Computed values

According to PBEsol+U, cubic perovskite rubidium cobalt fluoride (using the r²SCAN-D3 relaxed structure) (remark: on the structure from r²SCAN+D3) has an ε_inf of 2.69. As measured, RbCoF3 (Pm-3m) has an electronic permittivity of 2.18 (infrared reflectivity fit).
At the B3LYP level, rock-salt europium sulfide shows an ε_inf of 5.60. When it is measured, the electronic permittivity is 5.